First-principles data

| Compound | Space group | System | Theory | Result | experiment |
|---|---|---|---|---|---|
| Si₄C | C2/m | neutral vacant silicon site (Va_Si) (site 3 of 4), Si-rich case, periodic cell with 30 atoms | DFT-PBEsol | energy of formation 0.4 eV | - |
| ZnIn2S4 | P63mc | - | DFT (LDA) | average volume per atom 22 A^3/atom | volume 22.63 Å³/atom (diffraction) |